Simulation summary

| Compound | Space group | System | observed | Theory | Remark | Result |
|---|---|---|---|---|---|---|
| Zr2Ru3PdSi3 | Amm2, #38 | (110)-oriented surface, 7.1 Å film | - | PBEsol | - | surface energy γ 2.27 J/m² |
| CuHg2InSe4 | Cm, #8 | - | - | r²SCAN | - | a-axis lattice constant 15.74 Å; b-axis length 4.228 Å; length of lattice vector c 7.297 Å; theoretical density 6.900 g/cc; average nearest-neighbor distance 2.525 Å; lattice angle β of the conventional cell 117.5 ° |
| Mg2MoPd9 | P4/mmm, #123 | magnesium-site zinc, 1 in 8 | - | HSE06 | - | near-Fermi-level density of states (DOS, window half-width ≈ 0.4 eV) 0.452 states/eV per atom |
| NiCuZnAl | P4mm, #99 | aluminum-site lead, 1 in 8 | - | PBEsol | - | near-Fermi-level density of states (DOS, window half-width ≈ 0.4 eV) 0.351 states/eV per atom |
| zinc-blende gallium nitride | F-43m, #216 | gallium-site chromium, 1 in 27 | undoped GaN (zincblende, F-43m): band gap 3.3 eV (0 K) | HSE06 | doubtful: the run may have ended in a false, metastable or unconverged electronic or spin state | calculated widest gap in the density of states around EF 1.522 eV |
| ZrTeS4 | P2/m | sheet, 1 layer | - | r2SCAN+rVV10 | - | IP 6.21 eV |
| MgAu2F8 | P2_1/c, #14 | fluorine-site chlorine (site 1 of 4), 1 in 32 | - | PBEsol | - | calculated widest gap in the density of states around EF 1.850 eV; calculated E_LUMO − E_HOMO 1.850 eV |
| ScNi2Cu4 | I4/mmm, #139 | - | - | PET-OMat-S (machine-learned potential) | - | ΔEf -0.15 eV per atom |
| TiCoAl | I4mm, #107 | (100)-oriented surface, 5.6 Å film | - | HSE06 | - | calculated Eg 0.00 eV |
| SrPtZn | P-6m2, #187 | (11-20)-oriented surface, 8.6 Å film | - | HSE06 | - | calculated Eg 0.00 eV |
| Li2EuGeS4 | I-42m, #121 | - | a = 6.545, c = 7.696 Å (tetragonal, 173 K) | PBEsol | - | a-axis lattice constant 6.489 Å; length of lattice vector c 7.469 Å |
| MnCoNiSe3 | - | selenium-site phosphorus (next to 2 Mn and 3 Ni) in a sheet, 1 in 18 | - | PBEsol | doubtful | near-Fermi-level density of states (DOS, window half-width ≈ 0.4 eV) 0.659 states/eV per atom; spin polarisation of the electronic states near the Fermi level 13.15 %; net spin magnetization integrated over the cell 5.193 μ_B; maximum atom-resolved spin moment 2.352 μ_B |
| HfO2 | Pmn21 | - | HfO2 (P21/c): volume 11.53 Å³/atom (diffraction) | HSE06 | - | mean atomic volume 10.9 Å³/atom |
| Sn3Ge3Si | Cm, #8 | - | - | HSE12+SOC | - | near-Fermi-level density of states (DOS, window half-width ≈ 0.4 eV) 0.015 states/eV per atom |
| ordered Hf0.5Zr0.5Ta2 | F-43m, #216 | hafnium-site sodium, 1 in 4 | - | r²SCAN | - | near-Fermi-level density of states (DOS, window half-width ≈ 0.4 eV) 1.285 states/eV per atom |
| ordered Cs0.25K0.75VN2 | P-4m2, #115 | - | - | PBEsol | - | mean atomic volume 17.3 Å³/atom |
| InGeI3 | Cmcm, #63 | (110)-oriented surface, 12.4 Å film | - | r²SCAN | doubtful: the cells may differ in a second way, such as a distortion that only some of them made, so their differences needn't come from the stated change | surface energy γ 0.12 J/m² |
| Nb2MoNi | P4/mmm, #123 | (110)-oriented surface, 6.8 Å film | - | r²SCAN | - | average nearest-neighbor distance 2.632 Å; slab thickness between the outermost nuclei 4.498 Å; smallest interatomic separation 2.536 Å |
| BaPdGe3 | - | (100)-oriented film, about 9 Å thick, with Ni for the outermost Pd | - | PBEsol | - | average nearest-neighbor distance 2.626 Å; vertical distance between the top and bottom atoms 6.952 Å; shortest interatomic distance between a substituted site and the remainder of the film 2.279 Å |
| CoCu3Al5 | I-4m2 | (100) surface, 8.0 Å film | - | PBEsol | - | net spin moment 0.00 Bohr magnetons per atom |
| γ-TiAl | P4/mmm | Ge substituting for Al, 1 in 16 | - | PBEsol | - | near-Fermi-level density of states (DOS, window half-width ≈ 0.4 eV) 0.864 states/eV per atom |
| Pb5Se2Te3 | I4/mmm | (100) surface, 6.7 Å film | - | mBEEF | - | electron work function 4.42 eV |
| TiCoPtGa | - | (100)-oriented film, about 10 Å thick, with Pb for the outermost Ga | - | HISS | - | near-Fermi-level density of states (DOS, window half-width ≈ 0.2 eV) 0.448 states/eV per atom |
| D024 TiPd3 | P63/mmc | - | - | r2SCAN+SOC | - | near-Fermi-level density of states (DOS, window half-width ≈ 0.4 eV) 0.451 states/eV per atom |